Calculated properties

hexagonal B2Ta | GGA-PBEsol | lattice parameter along the a axis 3.087 angstrom | c-axis lattice parameter 3.290 angstrom | theoretical density 12.39 g/cm^3 | nearest-neighbor distance averaged over all atoms 1.997 angstrom | mean separation ⟨d⟩ between tantalum and its 12 closest neighbors 2.425 angstrom; vs experiment: a = 3.088 Å (AlB2 type, X-ray diffraction), density 12.54 g/cm³
gamma-CuI in F-43m | r²SCAN | lattice parameter along the a axis 6.019 angstrom | theoretical density 5.800 g/cm^3 | nearest-neighbor distance averaged over all atoms 2.606 angstrom; vs experiment: a = 6.043 Å (sphalerite, 298 K), density 5.62 g/cm³ (marshite, 298 K)
Heusler AlHfPd2 | GGA-PBEsol | lattice parameter along the a axis 6.347 angstrom | theoretical density 10.87 g/cm^3 | nearest-neighbor distance averaged over all atoms 2.748 angstrom | minimum first-shell coordination distance d_min of Al 2.748 angstrom | d_max from Al to its first coordination shell 2.748 angstrom; vs experiment: a = 6.376 Å (L2_1 Heusler, polycrystal, powder XRD)
orthorhombic AlGa2N3 in Imm2 | GGA-PBEsol | lattice parameter along the a axis 3.153 angstrom | lattice constant b 9.456 angstrom | c-axis lattice parameter 4.452 angstrom | theoretical density 5.215 g/cm^3 | nearest-neighbor distance averaged over all atoms 1.909 angstrom
trigonal Al2AsGaP2 in P3m1 | GGA-PBEsol | lattice parameter along the a axis 3.911 angstrom | c-axis lattice parameter 9.577 angstrom | theoretical density 3.410 g/cm^3 | nearest-neighbor distance averaged over all atoms 2.380 angstrom | minimum first-shell coordination distance d_min of Al 2.367 angstrom | d_max from Al to its first coordination shell 2.420 angstrom
rock-salt BaS | GGA-PBEsol | lattice parameter along the a axis 6.343 angstrom | theoretical density 4.409 g/cm^3 | nearest-neighbor distance averaged over all atoms 3.171 angstrom | mean separation ⟨d⟩ between sulfur and its 6 closest neighbors 3.171 angstrom; vs experiment: a = 6.386 Å (rock salt), density 4.25 g/cm³
rock-salt ScAs in Fm-3m | GGA-PBEsol | lattice parameter along the a axis 5.413 angstrom | theoretical density 5.021 g/cm^3 | nearest-neighbor distance averaged over all atoms 2.706 angstrom | mean separation ⟨d⟩ between arsenic and its 6 closest neighbors 2.706 angstrom; vs experiment: a = 5.49 Å (rock-salt)
AlCV2 MAX phase, pressure: 9 GPa | GGA-PBEsol | lattice parameter along the a axis 2.836 angstrom | c-axis lattice parameter 12.84 angstrom | theoretical density 5.232 g/cm^3 | nearest-neighbor distance averaged over all atoms 2.149 angstrom | minimum first-shell coordination distance d_min of V 1.979 angstrom | d_max from V to its first coordination shell 1.979 angstrom; vs experiment: AlCV2 (P63/mmc) at ambient pressure: a = 2.91, c = 13.14 Å (powder, XRD), density 4.81 g/cm³ (polycrystal)
beta-HgS in F-43m | GGA-PBEsol | lattice parameter along the a axis 5.889 angstrom | theoretical density 7.567 g/cm^3 | nearest-neighbor distance averaged over all atoms 2.550 angstrom | mean separation ⟨d⟩ between mercury and its 4 closest neighbors 2.550 angstrom; vs experiment: a = 5.85 Å (cF8), density 7.712 g/cm³ (metacinnabar, X-ray)
rhombohedral BrO3Rb in R3m, under biaxial strain of +1% in the (0001) plane | r²SCAN | lattice parameter along the a axis 6.258 angstrom | c-axis lattice parameter 7.986 angstrom | theoretical density 3.925 g/cm^3 | minimum first-shell coordination distance d_min of Rb 3.069 angstrom | d_max from Rb to its first coordination shell 3.169 angstrom; vs experiment: unstrained BrO3Rb (R3m): a = 6.218, c = 8.099 Å (298 K, X-ray powder diffraction)
rhombohedral Ba2HN in R-3m, under biaxial strain of +0.5% in the (0001) plane | GGA-PBEsol | lattice parameter along the a axis 3.987 angstrom | c-axis lattice parameter 20.37 angstrom | theoretical density 5.146 g/cm^3 | nearest-neighbor distance averaged over all atoms 2.804 angstrom | minimum first-shell coordination distance d_min of N 2.744 angstrom | d_max from N to its first coordination shell 2.744 angstrom; vs experiment: unstrained Ba2HN (R-3m): a = 4.026, c = 20.493 Å (293 K, diffraction)
rutile GeO2, under biaxial strain of +1% in the (001) plane | GGA-PBEsol | lattice parameter along the a axis 4.466 angstrom | c-axis lattice parameter 2.866 angstrom | theoretical density 6.080 g/cm^3 | nearest-neighbor distance averaged over all atoms 1.881 angstrom | minimum first-shell coordination distance d_min of O 1.881 angstrom | d_max from O to its first coordination shell 1.939 angstrom; vs experiment: unstrained GeO2 (C4 (rutile) type, P42/mnm): a = 4.4, c = 2.87 Å; unstrained GeO2 (tetragonal, P42/mnm): density 6.239 g/cm³ (298 K)
famatinite-type InGa3P4 in I-42m | GGA-PBEsol | lattice parameter along the a axis 5.547 angstrom | c-axis lattice parameter 11.07 angstrom | theoretical density 4.365 g/cm^3 | nearest-neighbor distance averaged over all atoms 2.377 angstrom
tetragonal Al4CuRu in I422 | GGA-PBEsol | lattice parameter along the a axis 5.941 angstrom | c-axis lattice parameter 5.119 angstrom | theoretical density 5.009 g/cm^3 | nearest-neighbor distance averaged over all atoms 2.542 angstrom
rhombohedral CdCl2 in R-3m, pressure: 1.5 GPa | PBE+D3(BJ) | lattice parameter along the a axis 3.822 angstrom | c-axis lattice parameter 16.87 angstrom | theoretical density 4.277 g/cm^3 | nearest-neighbor distance averaged over all atoms 2.638 angstrom | minimum first-shell coordination distance d_min of Cl 2.638 angstrom | d_max from Cl to its first coordination shell 2.638 angstrom; vs experiment: CdCl2 (CdCl2 type, R-3m) at ambient pressure: a = 3.85, c = 17.46 Å; CdCl2 (rhombohedral, R-3m) at ambient pressure: density 4.08 g/cm³ (298 K)
rock-salt CsH in Fm-3m | GGA-PBEsol | lattice parameter along the a axis 6.259 angstrom | theoretical density 3.627 g/cm^3 | nearest-neighbor distance averaged over all atoms 3.130 angstrom | mean separation ⟨d⟩ between hydrogen and its 6 closest neighbors 3.130 angstrom; vs experiment: a = 6.376 Å (rock salt, X-ray diffraction), density 3.41 g/cm³ (cubic)
wurtzite ZnS in P63mc, +1% biaxial strain in the (0001) plane | GGA-PBEsol | lattice parameter along the a axis 3.816 angstrom | c-axis lattice parameter 6.163 angstrom | theoretical density 4.163 g/cm^3 | nearest-neighbor distance averaged over all atoms 2.325 angstrom | minimum first-shell coordination distance d_min of Zn 2.325 angstrom | d_max from Zn to its first coordination shell 2.330 angstrom; vs experiment: unstrained ZnS (P63mc): a = 3.823 Å (298 K, powder X-ray diffraction); unstrained ZnS (wurtzite 2H, P63mc): density 4.09 g/cm³ (X-ray density)
hexagonal Be in P63/mmc, pressure: 10 GPa | GGA-PBEsol | lattice parameter along the a axis 2.198 angstrom | c-axis lattice parameter 3.486 angstrom | theoretical density 2.053 g/cm^3 | nearest-neighbor distance averaged over all atoms 2.156 angstrom | minimum first-shell coordination distance d_min of Be 2.156 angstrom | d_max from Be to its first coordination shell 2.198 angstrom; vs experiment: Be (hexagonal, P63/mmc) at ambient pressure: a = 2.27, c = 3.59 Å; Be (α, hexagonal, P63/mmc) at ambient pressure: density 1.848 g/cm³ (293 K)
cubic BaCl2 in Fm-3m | GGA-PBEsol | lattice parameter along the a axis 7.242 angstrom | theoretical density 3.641 g/cm^3 | nearest-neighbor distance averaged over all atoms 3.136 angstrom | minimum first-shell coordination distance d_min of Cl 3.136 angstrom | d_max from Cl to its first coordination shell 3.136 angstrom; vs experiment: a = 7.311 Å (fluorite); BaCl2 (Pnma): density 3.9 g/cm³ (given as relative density)
NaCl-type SeSr | GGA-PBEsol | lattice parameter along the a axis 6.206 angstrom | theoretical density 4.630 g/cm^3 | nearest-neighbor distance averaged over all atoms 3.103 angstrom | mean separation ⟨d⟩ between selenium and its 6 closest neighbors 3.103 angstrom; vs experiment: a = 6.23 Å (cF8), density 4.53 g/cm³ (NaCl type, calculated (X-ray) density)
alpha-Zr in P63/mmc, [11-20] axis strained uniaxially by +2.4% | GGA-PBEsol | lattice parameter along the a axis 3.176 angstrom | c-axis lattice parameter 5.086 angstrom | theoretical density 6.707 g/cm^3 | nearest-neighbor distance averaged over all atoms 3.132 angstrom | minimum first-shell coordination distance d_min of Zr 3.132 angstrom | d_max from Zr to its first coordination shell 3.258 angstrom; vs experiment: unstrained Zr (hexagonal, P63/mmc): a = 3.23 Å, density 6.49 g/cm³
rhombohedral Sb, [1-100] axis strained uniaxially by -0.5% | GGA-PBEsol | lattice parameter along the a axis 4.306 angstrom | c-axis lattice parameter 11.09 angstrom | theoretical density 6.792 g/cm^3 | nearest-neighbor distance averaged over all atoms 2.919 angstrom | minimum first-shell coordination distance d_min of Sb 2.919 angstrom | d_max from Sb to its first coordination shell 3.301 angstrom; vs experiment: unstrained Sb (hexagonal, R-3m): density 6.69 g/cm³ (293 K); unstrained Sb (trigonal, hexagonal axes, R-3m): a = 4.299, c = 11.25 Å
rhombohedral CCaN2 in R-3m | GGA-PBEsol | lattice parameter along the a axis 3.658 angstrom | c-axis lattice parameter 14.77 angstrom | theoretical density 2.332 g/cm^3 | nearest-neighbor distance averaged over all atoms 1.537 angstrom; vs experiment: a = 3.67, c = 14.85 Å (CsCl2I type), density 2.3 g/cm³ (given as specific gravity)
gamma-H2V | GGA-PBEsol | lattice parameter along the a axis 4.164 angstrom | theoretical density 4.872 g/cm^3 | nearest-neighbor distance averaged over all atoms 1.803 angstrom; vs experiment: a = 4.24 Å (γ, fcc dihydride), density 4.51 g/cm³
CdTe | GGA-PBEsol | lattice parameter along the a axis 6.501 angstrom | theoretical density 5.801 g/cm^3 | nearest-neighbor distance averaged over all atoms 2.815 angstrom | minimum first-shell coordination distance d_min of Cd 2.815 angstrom | d_max from Cd to its first coordination shell 2.815 angstrom; vs experiment: a = 6.481 Å (zincblende, 300 K), density 5.85 g/cm³ (300 K)
B1 HfN | GGA-PBEsol | lattice parameter along the a axis 4.490 angstrom | theoretical density 14.12 g/cm^3 | nearest-neighbor distance averaged over all atoms 2.245 angstrom | minimum first-shell coordination distance d_min of N 2.245 angstrom | d_max from N to its first coordination shell 2.245 angstrom; vs experiment: a = 4.52 Å (experimental value quoted from Structure Reports), density 13.84 g/cm³ (fcc, theoretical density)
Janus SSeSn in P3m1, under biaxial strain of +3% in the (0001) plane | PBE+D3(BJ) | lattice parameter along the a axis 3.866 angstrom | c-axis lattice parameter 5.690 angstrom | theoretical density 5.180 g/cm^3 | nearest-neighbor distance averaged over all atoms 2.675 angstrom | minimum first-shell coordination distance d_min of S 2.649 angstrom | d_max from S to its first coordination shell 2.649 angstrom
delta′-NNb, pressure: 12 GPa | GGA-PBEsol | lattice parameter along the a axis 2.927 angstrom | c-axis lattice parameter 5.447 angstrom | theoretical density 8.788 g/cm^3 | nearest-neighbor distance averaged over all atoms 2.170 angstrom | minimum first-shell coordination distance d_min of Nb 2.170 angstrom | d_max from Nb to its first coordination shell 2.170 angstrom; vs experiment: NNb (cubic, Fm-3m) at ambient pressure: density 8.36 g/cm³ (theoretical (X-ray) density); NNb (δ', hexagonal, P63/mmc) at ambient pressure: a = 2.965, c = 5.535 Å
graphite (C) in P63/mmc | rev-vdW-DF2 | lattice parameter along the a axis 2.468 angstrom | c-axis lattice parameter 6.619 angstrom | theoretical density 2.284 g/cm^3 | nearest-neighbor distance averaged over all atoms 1.425 angstrom | minimum first-shell coordination distance d_min of C 1.425 angstrom | d_max from C to its first coordination shell 1.425 angstrom; vs experiment: a = 2.461, c = 6.709 Å (graphite), density 3.52 g/cm³ (hexagonal diamond (lonsdaleite, 2H), theoretical density from lattice constants)
wurtzite CdSe in P63mc, at 1 GPa | GGA-PBEsol | lattice parameter along the a axis 4.281 angstrom | c-axis lattice parameter 6.990 angstrom | theoretical density 5.729 g/cm^3 | nearest-neighbor distance averaged over all atoms 2.620 angstrom | minimum first-shell coordination distance d_min of Cd 2.620 angstrom | d_max from Cd to its first coordination shell 2.625 angstrom; vs experiment: CdSe (hexagonal, point group 6mm, P63mc) at ambient pressure: a = 4.3 Å (single crystal); CdSe (wurtzite, P63mc) at ambient pressure: density 5.63 g/cm³
cubic AgAlLi2 in F-43m | GGA-PBEsol | lattice parameter along the a axis 6.225 angstrom | theoretical density 4.095 g/cm^3 | nearest-neighbor distance averaged over all atoms 2.696 angstrom; vs experiment: a = 6.35 Å
orthorhombic MoPt in Pmma | GGA-PBEsol | lattice parameter along the a axis 4.454 angstrom | lattice constant b 2.718 angstrom | c-axis lattice parameter 4.914 angstrom | theoretical density 16.24 g/cm^3 | nearest-neighbor distance averaged over all atoms 2.718 angstrom; vs experiment: a = 4.475, b = 2.729, c = 4.914 Å (on the paper's own axes); MoPt (phase not stated): density 15.7 g/cm³ (approximate)